Calculated properties

Calculations on pyrochlore Y$_2$Mo$_2$O$_7$ (-0.8% axial strain in the [001] direction) with HSE06 hybrid DFT yield a largest spin moment on one atom of 1.800 μB. With r2SCAN meta-GGA, we obtain for Ga2CrTeO8 (space group Cmmm, orthorhombic) (biaxial ε∥ = -1.2%, (001) plane) a largest spin moment on one atom of 2.111 μB and a mean in-plane stress, positive in tension of -4.936 GPa. With HSE06+D3(BJ), we obtain for VSn$_2$Se$_6$ (space group C2/m, monoclinic) (+3% axial strain along [010] at fixed cross-section) a largest spin moment on one atom of 1.462 μB. Calculations on CeVO4 (space group C2/c) (on the lattice of CeNbO4) with r2SCAN meta-GGA yield a largest spin moment on one atom of 0.866 μB. Calculations on FeGe$_2$F$_6$ (space group P-1, triclinic) (ε$_{biax}$ = -2% in the (001) plane) with HSE06 hybrid DFT yield a largest spin moment on one atom of 3.739 μB. Calculations on CuGeF$_4$ (space group C2/c, monoclinic) (pressure: 3 GPa) with AM05 yield a largest spin moment on one atom of 0.644 μB. With DFT (PBEsol), we obtain for Ni$_2$VPO$_7$ (space group Cm, monoclinic) (↑↑↓ spin order) a largest spin moment on one atom of 1.533 μB and an energy relative to the parallel start of -1.230 meV per Ni atom. With r2SCAN meta-GGA, we obtain for Mg$_5$FeS$_6$ (space group C2/m, monoclinic) a largest spin moment on one atom of 3.508 μB. Calculations on Zr$_2$FeZn$_3$ (space group P6$_3$/mmc, hexagonal) with optB86b-vdW (remark: doubtful) yield a largest spin moment on one atom of 1.401 μB. Calculations on cesium manganese bromide (space group Pm-3m, cubic) with PBEsol+U yield a largest spin moment on one atom of 4.612 μB. In the lab, CsMnBr3 (CsNiCl3 type, P63/mmc) shows an ordered moment of 3.5 μB (for Mn, 4.5 K). Calculations on LiFeHfTiO$_6$ (space group R3, rhombohedral) with HSE06 hybrid DFT yield a largest spin moment on one atom of 4.138 μB. With r2SCAN meta-GGA, we obtain for Mn2CuF6 (space group P42/mnm) a largest spin moment on one atom of 4.560 μB. With r2SCAN meta-GGA, we obtain for LiLa$_2$RuO$_6$ (space group P2$_1$/c, monoclinic) (-1% axial strain in the [100] direction) a largest spin moment on one atom of 2.011 μB, an energy relative to the unstrained cell of 0.634 meV/atom and a uniaxial stress, positive in tension of -1.496 GPa. When unstrained LiLa2RuO6 (P21/c) is measured, the ordered moment is 2.2 μB (powder, for Ru, neutron diffraction). With HSE06 hybrid DFT, we obtain for americium oxychloride (space group P4/nmm, tetragonal) a largest spin moment on one atom of 5.425 μB. With DFT (PBEsol), we obtain for YMn3Al3GaO12 (space group R-3, No. 148) (all spins aligned parallel) a largest spin moment on one atom of 3.149 μB. Calculations on MnLi$_2$SiTe$_4$ (space group I-42m, tetragonal) with PBEsol+SOC yield a largest spin moment on one atom of 4.135 μB and a largest orbital moment on one atom, in size of 0.050 μB. Calculations on BaCdMnZn2As2O2 (space group I4mm, No. 107) (lattice parameters set to BaSrMnZn2As2O2 values) with HSE06 hybrid DFT (remark: doubtful: the k-mesh, or the interpolation on it, may be too coarse) yield a largest spin moment on one atom of 4.418 μB. Calculations on Gd$_8$Hf$_2$CuSb$_5$ (space group I422, tetragonal) with PBE+U yield a largest spin moment on one atom of 7.140 μB. With r2SCAN meta-GGA, we obtain for BaVO$_2$H (space group P4/mmm, tetragonal) a largest spin moment on one atom of 1.713 μB. Calculations on Mn5SeTe4 (space group I-4m2) (spins alternating (100) planes) with DFT (PBEsol) yield a largest spin moment on one atom of 4.101 μB and an energy relative to the ferromagnetic start of -237.7 meV per Mn atom. Calculations on BeMnSe$_2$ (space group I-42d, tetragonal) with DFT-LDA yield a largest spin moment on one atom of 3.753 μB. Calculations on CoNiZnO$_4$ (space group Imma, orthorhombic) (pressure: 10 GPa) with HSE06 hybrid DFT yield a largest spin moment on one atom of 0.862 μB. Calculations on PbMoF6 (space group P312) (-3% uniaxial strain along [0001]) with LAK yield a largest spin moment on one atom of 1.701 μB. With HSE06 hybrid DFT, we obtain for uranium nitride chloride (space group P4/nmm, tetragonal) a largest spin moment on one atom of 1.576 μB. With HSE06 hybrid DFT, we obtain for FeCo4Pt (space group P6/mmm) a largest spin moment on one atom of 3.329 μB. Calculations on ilmenite nickel titanate (space group R-3, rhombohedral) with TM yield a largest spin moment on one atom of 1.598 μB. When it is measured, the ordered moment is 2.25 μB (ilmenite, for Ni). With MS0, we obtain for Cr$_2$Pt$_3$ (space group I4/mmm, tetragonal) (remark: doubtful) a largest spin moment on one atom of 2.510 μB. With HSE06 hybrid DFT, we obtain for CsCrTe2 (space group R3m) (at 0.5 GPa) a largest spin moment on one atom of 3.343 μB. With HSE06 hybrid DFT, we obtain for IrIn$_2$BiO$_8$ (space group Cmmm, orthorhombic) (ε$_{biax}$ = -1.6% in the (001) plane) a largest spin moment on one atom of 1.216 μB. Calculations on NiTa2O6 (space group P-421m) with PBE0 yield a largest spin moment on one atom of 1.730 μB and a median energy of the optical transitions of 10.32 eV. Experimentally, NiTa2O6 (tri-rutile, P42/mnm) has an ordered moment of 1.93 μB (for Ni, 2 K, neutron powder diffraction). With DFT (PBEsol), we obtain for BaSrLuFeO$_6$ (space group F-43m, cubic) a largest spin moment on one atom of 2.272 μB. Calculations on KUCuS$_3$ (space group Cmcm, orthorhombic) (+1.5% axial strain along [001] at fixed cross-section) with HSE06 hybrid DFT yield a largest spin moment on one atom of 1.878 μB.